With DFT-PBEsol, we obtain for BaAs3 (barium arsenide) (C2/m) (+1% [001] uniaxial strain) a calculated VBM–CBM gap of 0.00 eV.
Calculations on AgBC4N4 (P-43m) with HSE06+BSE yield an exciton binding energy (lowest direct state) of 1.937 eV, a spectral position of the lowest-energy bright exciton of 4.322 eV and a n(589 nm) with excitonic effects of 1.712.
With PET-OMat-S (machine-learned potential), we obtain for TiNb2C2 (titanium niobium carbide) (P4/mbm) (remark: without LO-TO splitting) a highest phonon wavenumber at q = 0 (without LO–TO splitting) of 545 cm^-1.
With DFT-r2SCAN, we obtain for Mn2Fe4PtNi5 (Pmm2) (remark: doubtful: it relaxed to a cell whose proportions differ from the given one's by over 8%) a total magnetic moment per atom of 1.97 μB/atom.
With DFT-r2SCAN, we obtain for the Mn-Pd compound MnPd5 (Amm2) a density of states N(E) averaged over approximately EF ± 0.4 eV of 1.197 states/eV per atom and a maximum site-projected spin moment of 4.313 μB.
With DFT-r2SCAN, we obtain for Lu3PbC (lutetium lead carbide) (Pm-3m) a ρ_calc of 11.42 g cm⁻³, a mean nearest-neighbour distance of 2.580 Å, a lattice parameter a of 4.765 Å and a ⟨dNN⟩ (Pb site, 12-fold coordination) of 3.369 Å.
Calculations on BaMgTe2 (barium magnesium telluride) (P4/mmm) with SCAN (remark: doubtful: the gap is so narrow that the bands may be inverted) yield an effective mass of electrons of 0.20 m_0.
Calculations on Ba3ZrTi2O9 (barium zirconium titanium oxide) (Cmmm) (P = 6 GPa) with evGW@r2SCAN yield a calculated VBM–CBM gap of 4.45 eV.
With r2SCAN+D3(BJ), we obtain for α-SnO (+1.2% [110] uniaxial strain) an atomic volume of 17.4 Å3/atom. When unstrained SnO (P4/nmm) is measured, the volume is 17.48 Å³/atom (diffraction).
With B1WC, we obtain for Y2ScAlO6 (yttrium scandium aluminum oxide) (R-3) a photon energy at which the absorption coefficient reaches 10 μm⁻¹ of 6.600 eV, a spectral reflectance at 589 nm of 11.10 %, a refractive index n (λ = 589 nm) of 1.999, a k (589 nm) of 0.000, a refractive index n (λ = 193 nm) of 2.714 and a k (193 nm) of 0.060.
With WC, we obtain for the Sc-Bi compound ScBi (Pm-3m) (remark: doubtful) an average band velocity magnitude at EF of 3.003 10⁵ m/s.
Calculations on Sn2Hg2SeTe3 (R-3m) with BEEF-vdW yield a density of states N(E) averaged over approximately EF ± 0.2 eV of 0.344 states/eV per atom.
With DFT-r2SCAN, we obtain for α-hexacelsian (BaAl2Si2O8) a calculated VBM–CBM gap of 5.57 eV.
Calculations on GeSc2S2Te2 (Imm2) (-0.75% [010] uniaxial strain) with DFT-PBEsol yield an energy difference ΔE with respect to the unstrained lattice of 0.647 meV/atom and a uniaxial stress σ (positive in tension) of -1.174 GPa.
With PET-MAD-S 1.6 (machine-learned potential), we obtain for Bi2AlS4I (C2/m) ((001) biaxial strain, ε = +2%) an atomic volume of 26.8 Å3/atom.
Calculations on CBr3F3Si (C2/m) with r2SCAN+D3(BJ) yield an effective mass of electrons of 1.50 m_0.
With AK13, we obtain for ZnWS4 (zinc tungsten sulfide) (C2/c) a calculated VBM–CBM gap of 0.39 eV.
With DFT-PBEsol, we obtain for the Co-Au compound Co4Au5 (I4/mmm) (ferromagnetic) a total magnetic moment per atom of 0.81 μB/atom.
With PBEsol+DMFT, we obtain for the Rh-Au compound Rh3Au (Cmmm) a maximum PM-phase persistent d-shell moment of 0.223 μB, a maximum short-time (τ = 0) d-shell moment of 1.323 μB and a quasiparticle mass renormalisation of 1.281.
Calculations on Ba4TeSI2 (Imma) with MACE-MPA-0 (machine-learned potential) yield a bulk modulus K of 26 GPa.
With WC, we obtain for TaNbNi (P4/nmm) a density of states N(E) averaged over approximately EF ± 0.2 eV of 0.880 states/eV per atom.
With GLLB-SC, we obtain for cubic CsPbF3 (Pm-3m) an effective mass of electrons of 0.50 m_0.
With DFT-r2SCAN, we obtain for IrAl2BiO8 (iridium aluminum bismuth oxide) (Cmmm) (at the lattice parameters of IrIn2BiO8) a maximum site-projected spin moment of 1.092 μB.
With DFT-PBEsol, we obtain for MnGaGe (manganese gallium germanide) (P4/nmm) ((001) biaxial strain, ε = +1.2%) a strain perpendicular to the (001) plane of -0.651 %.